First-principles data

cubic elpasolite CrKRb₂F₆ (110) surface, thickness t = 6.3 Å by PBE => E_vac − E_VBM 3.82 eV
WReS₄ [Pm, no. 6], 2D sheet, 1 monolayer by MS2 => WF 4.46 eV
AgCuS [Cmcm] by HSE06 => computed minimum vertical band gap 1.099 eV [observed: AgCuS (room-temperature orthorhombic (beta), Cmc21): band gap = 0.9 eV (optical diffuse reflectance)]
AuYH₂O₄ [Pm, no. 6] by r²SCAN => electronic DOS in a window of about ±0.4 eV centered on the Fermi energy 0.288 states/eV per atom
MoWN2 [P-6m2], (11-20) surface, 8.5 Å film by PBEsol => electronic DOS in a window of about ±0.2 eV centered on the Fermi energy 0.517 states/eV per atom
In₃PAsSb [Imm2, no. 44] by r²SCAN => length of lattice vector a 4.381 Å, b lattice parameter 4.382 Å, c 18.53 Å, density ρ 5.341 g/cm3, mean distance to the closest neighbouring atom 2.651 Å, shortest interatomic contact 2.601 Å
B2 FeCo [Pm-3m] by r²SCAN => Voigt–Reuss–Hill shear modulus 116.8 GPa, isotropic Young's modulus in the Voigt–Reuss–Hill (VRH) scheme 293.1 GPa, max. atomic spin moment ms 3.039 Bohr magnetons, alloy formation energy referenced to the Im3̄m phases of iron and cobalt -211.1 meV per atom, Poisson's ratio (Voigt–Reuss–Hill average) 0.255, longitudinal wave speed cL in a polycrystal 6.518 km/s [observed: ordered moment = 3 μB (B2, for Fe, ordered alloy, approximate value, polarised neutron diffraction)]
NbPS (001) surface [Immm, no. 71], thickness t = 17.9 Å by LDA (VWN) (remark: doubtful: it includes the strain energy of another functional's geometry) => E_surf 1.58 J m-2
InGaAl2O6 [R3], Sn substituting for Al (site 2 of 2), 1 in 8 by LDA (remark: doubtful: it includes the strain energy of another functional's geometry) => energy of substitution 5.96 eV
SnPb₄Se₅ (010) surface [R3̄m, no. 166], thickness t = 8.6 Å by PBEsol => CBM depth below vacuum 3.75 eV
delta′-NbN [P6₃/mmc, no. 194] by AM05 => electronic DOS in a window of about ±0.4 eV centered on the Fermi energy 0.219 states/eV per atom
cubic BN (110) surface, thickness t = 9.0 Å by PBE0@PBE => E_vac − E_VBM 7.96 eV